- SiO2 (Fd-3m), -0.5% biaxial strain in the (111) plane: Tersoff (force field) atomic volume 18.1 Å^3/atom; vs experiment: unstrained SiO2 (Fd-3m): volume = 15.04 Å³/atom (diffraction)
- orthorhombic InGa₂P₂As (Imm2): GGA-PBE (remark: without LO-TO splitting) highest optical phonon frequency at Γ 335 cm^-1